PET-OMat-S (machine-learned potential) gives Al2AsSb [Cm, monoclinic] a bulk elastic modulus of 67 GPa. LDA gives the (100) surface of ScInN2 [C2/m] (20.4 Å film) a γ_surf of 1.17 J m-2. GGA-PBE gives the InAlN2 (010) surface [Pmc21, orthorhombic] (5.8 Å film) a γ_surf of 1.34 J m-2. revPBE gives SiGeO4 [Cmmm, orthorhombic] (remark: doubtful: it includes the strain energy of another functional's geometry) a ΔE_f of -1.80 eV/atom. GGA-PBEsol predicts that a slab cut parallel to the (100) plane of WO2 (about 10 Å thick, with S for the outermost O) has a mean distance to the closest neighbouring atom of 1.999 Å, a thickness t measured between outermost atomic centres of 10.96 Å and a substituent–host nearest-neighbor distance in the film of 2.271 Å. optB88-vdW predicts that galena (PbS) has a calculated max. energy gap near E_F of 0.403 eV and a calculated HOMO-LUMO gap of 0.403 eV. In the lab, it shows a band gap of 0.41 eV (cubic, 298 K). GGA-PBE predicts that the (100) surface of MoCoNiCu [I-4m2] (5.4 Å film) has a mean distance to the closest neighbouring atom of 2.476 Å, a slab thickness between the outermost nuclei of 3.611 Å and a separation of the closest pair of atoms of 2.425 Å. GGA-PBEsol gives the (010) surface of Al5InP6 [Cm] (11.7 Å film) an E_vac − E_CBM of 4.53 eV. LDA gives the (10-10) surface of Hf3CN2 [P-3m1] (5.5 Å film) a density of electronic states g(E) within roughly 0.2 eV on either side of the Fermi level of 0.531 states/eV per atom. PET-OMat-S (machine-learned potential) predicts that Sr4H4BrCl3 [I4mm, tetragonal] has an atomic volume of 20.6 Å³/atom. GGA-PBE gives the Sn2SiGe3 (010) surface [Cm, monoclinic] (8.5 Å film, hydrogen-capped) an excess energy per unit surface area vs. the bulk and free H2 molecules of 0.342 J m-2. rev-vdW-DF2 gives a free-standing 2D crystal of SnGe3AsS2Cl [Pm, monoclinic] (2 layers) (remark: doubtful) a workfunction of 4.34 eV. r²SCAN predicts that the Y2Pd2Pb (100) surface [P4/mbm, tetragonal] (11.6 Å film) has a workfunction of 3.05 eV. r2SCAN+SOC predicts that a Ta_Nb center (next to 2 C and 4 N) in Nb2WCN2 [Amm2, orthorhombic] (1 in 10) has a density of electronic states g(E) within roughly 0.4 eV on either side of the Fermi level of 0.146 states/eV per atom. GGA-PBEsol predicts that CdBiS2Cl [Pnma, orthorhombic] has an atomic volume of 23.1 Å³/atom. Experimentally, it has a volume of 23.76 Å³/atom (293 K, diffraction). GGA-PBEsol gives chalcopyrite ZnGeAs2 [I-42d] a calculated band gap E_g of 0.15 eV. Experimentally, ZnGeAs2 (I-42d) has a band gap of 1.15 eV (chalcopyrite, 300 K). GGA-PBEsol predicts that the ZrSi2-type HfSi2 (001) surface (9.1 Å film) has a γ_surf of 1.72 J m-2. PBE+D3(BJ) gives SnCuO2 [P4mm, tetragonal] (remark: doubtful) a density of electronic states g(E) within roughly 0.4 eV on either side of the Fermi level of 0.423 states/eV per atom. r²SCAN gives the ZrTiSi2 (100) surface [P21/m, monoclinic] (15.4 Å film) a workfunction of 3.48 eV. r²SCAN gives a neutral Al interstitial in AgCd2AlTe4 [Pmm2] (32-atom cell) a displacement d_max of the most displaced host atom of 0.656 Å. GGA-PBE gives InGa2Al2As5 [R3m, rhombohedral] (remark: doubtful: it includes the strain energy of another functional's geometry) a ΔE_f of -0.35 eV/atom. HSE06@PBE gives SrBiSbO6 [P312, trigonal] a calculated lowest direct bandgap of 3.443 eV. rSCAN predicts that BeZnO2 [P3m1, trigonal] (remark: doubtful: it includes the strain energy of another functional's geometry) has a ΔE_f of -2.19 eV/atom. GGA-PBE predicts that an In_Ru center in K2RuMoO6 [P4/mmm, tetragonal] (1 in 4) has a lattice parameter along the a axis of 3.997 Å, a c-axis lattice parameter of 7.939 Å, a mean distance between the dopant and its 6 nearest neighbours of 2.136 Å and an atomic volume change ΔΩ/Ω_0 of 4.342 %. GGA-PBEsol gives the PdNiSi2 (100) surface [Pmn21, orthorhombic] (8.5 Å film) a mean distance to the closest neighbouring atom of 2.296 Å, a slab thickness between the outermost nuclei of 6.716 Å and a separation of the closest pair of atoms of 2.213 Å. HSE06 predicts that the brookite TiO2 (010) surface [Pbca, orthorhombic] (13.9 Å film) has a calculated band gap E_g of 3.79 eV. In the lab, bulk TiO2 (brookite, Pbca) shows a band gap of 3.0 eV. GGA-PBEsol predicts that Ba2SnTiO6 [P4/mmm, tetragonal] has a calculated band gap E_g of 1.82 eV. GGA-PBE predicts that the Pb3Si5 (11-20) surface [R3m, rhombohedral] (6.4 Å film) has a γ_surf of 0.38 J m-2. PBEsol+D3(BJ) predicts that the CdZnO2 (11-20) surface [P3m1, trigonal] (6.9 Å film) has an E_vac − E_CBM of 4.98 eV. MACE-MPA-0 (machine-learned potential) predicts that Sn3PbSi4C5Ge3 [Pm, monoclinic] has a polycrystalline shear wave velocity of 2.416 km s⁻¹ and an elastic-constant Debye temperature T_D of 311.0 K. GGA-PBE predicts that the (0001) surface of Li3Al2 [R-3m] (9.4 Å film) has a density of electronic states g(E) within roughly 0.2 eV on either side of the Fermi level of 0.448 states/eV per atom. GGA-PBEsol gives HfSi [P63/mmc] an atomic volume of 19.6 Å³/atom. In experiments on HfSi (Pnma), the volume is 16.97 Å³/atom (diffraction).